Computed values

With PBEsol, we obtain for Ba2LaCu3O6 (space group P4/mmm) (on the lattice of Ba2LaAg3O6) a net magnetic moment μ of 0.0 μB per atom.
Calculations on ordered Sr0.25Ca0.75F2 (space group Pm-3m) with MACE-MPA-0 (machine-learned potential) yield a cell volume per atom of 15 Å3/atom.
Calculations on RhCuAl4 (space group P4/mmm) with vdW-DF-cx (remark: doubtful: the k-mesh, or the interpolation on it, may be too coarse) yield a density of electronic states g(E) within roughly 0.2 eV on either side of the Fermi level of 0.457 states/eV per atom.
With LDA, we obtain for a sheet of Ga4N3Cl3 (remark: doubtful) an E_vac − E_VBM of 6.8 eV.
Calculations on CaIn2Al2 (space group Imm2) (using the BaIn2Al2 cell parameters) with PBEsol yield a density of electronic states g(E) within roughly 0.2 eV on either side of the Fermi level of 0.297 states/eV per atom.
With GFN1-xTB (tight binding), we obtain for WMoS2Se2 (space group P3m1) (-1% biaxial strain in the (0001) plane) a wavenumber of the lowest-lying optical phonon at the Brillouin zone centre (negative if imaginary) of 15.23 cm⁻¹.
With PBE+D3(BJ), we obtain for CuBi2 (space group I4/mmm) a wavenumber of the lowest-lying optical phonon at the Brillouin zone centre (negative if imaginary) of 24.01 cm⁻¹.
Calculations on TiTaCu2 (space group Pmmm) (using the TiTaAl2 cell parameters) with PBEsol yield a density of electronic states g(E) within roughly 0.2 eV on either side of the Fermi level of 1.093 states/eV per atom, an average Fermi velocity of 3.646 10⁵ m/s, an intraband plasma frequency ωp (isotropic average) of 5.725 eV and a mean ρ0 × λ over crystal directions of 6.894 10⁻¹⁶ Ω m².
Calculations on Cd2ZnS3 (space group C2) (under biaxial strain of +2% in the (001) plane) with PBE yield a mh* (harmonic average over directions) of 0.317 m_0.
With GW (G0W0@LDA), we obtain for rhombohedral BaTiO3 (shear strain of +1.5% between the [0001] and [11-20] directions) a calculated Eg (direct) of 4.758 eV. Experimentally, unstrained BaTiO3 (tetragonal, P4mm) has a smallest direct gap of 3.13 eV (single crystal, 298 K, from k^2 extrapolation, optical absorption edge).
With PBE, we obtain for CdHg5S6 (space group Pm) a shortest Hg–X distance (X in the first shell) of 2.591 Å and a maximum distance from Hg to its first-shell neighbors of 2.597 Å.
Calculations on ZrPtS4 (space group P2/m) (under biaxial strain of -1.5% in the (100) plane) with PBE+D3(BJ) yield an a-axis lattice constant of 5.694 Å, a cell length b of 3.557 Å, a length of lattice vector c of 5.745 Å, a density of 5.923 g/cm³, an average nearest-neighbour interatomic distance of 2.446 Å and a shortest Pt–X distance (X in the first shell) of 2.415 Å.
With rev-vdW-DF2, we obtain for WMoP2Br2 (space group P-6m2) (under 1 GPa pressure) a volumetric strain of -1.483 %.
With r²SCAN, we obtain for Ba2PbHfO6 (space group Fm-3m) (remark: without LO-TO splitting) a top zone-centre optical mode of 766 cm⁻¹.
Calculations on Cd4SeSTe2 (space group Pm) (under biaxial strain of -2.4% in the (001) plane) with r²SCAN yield a cell volume per atom of 30 Å3/atom.
With optB86b-vdW, we obtain for V3PdZn8 (space group P4/mmm) (remark: not the ground state; doubtful) a density of electronic states g(E) within roughly 0.4 eV on either side of the Fermi level of 0.657 states/eV per atom, a spin polarization ratio near the Fermi energy of 13.64 % and a largest local magnetic moment (spin contribution) of 1.544 Bohr magnetons.
With PBE, we obtain for a 2D slab of Bi2Te3 an E_vac − E_VBM of 5.4 eV.
With rev-vdW-DF2, we obtain for AlN (space group P6_3/mmc) (under 2 GPa pressure) a calculated Eg (direct) of 2.615 eV. In the lab, AlN (F-43m) shows a smallest direct gap of 5.93 eV (film, spectroscopic ellipsometry).
With PBE, we obtain for Pt3Fe2Ni (space group Pmm2) (using the Mn3Fe2Ni cell parameters) a net magnetic moment μ of 0.8 μB per atom.
Calculations on Gd2AlGe3 (space group Pnma) with PBE+U yield a cell volume per atom of 22 Å3/atom.
Calculations on Cd3S2Se (space group Cm) with PBE yield an average electron effective mass of 0.10 m_0.
Calculations on LiNbO3-type NiTiO3 with vdW-DF-C09 yield a calculated band gap Eg of 0.9 eV.
Calculations on NaSn2As2 (space group R-3m) (under 2 GPa pressure) with PET-OMAD-S (machine-learned potential) yield a cell volume per atom of 24 Å3/atom. Experimentally, NaSn2As2 (R-3m) at ambient pressure has a volume of 25.55 Å³/atom (diffraction).
With r²SCAN, we obtain for YSc4InN6 (space group C2/m) a cell volume per atom of 12 Å3/atom.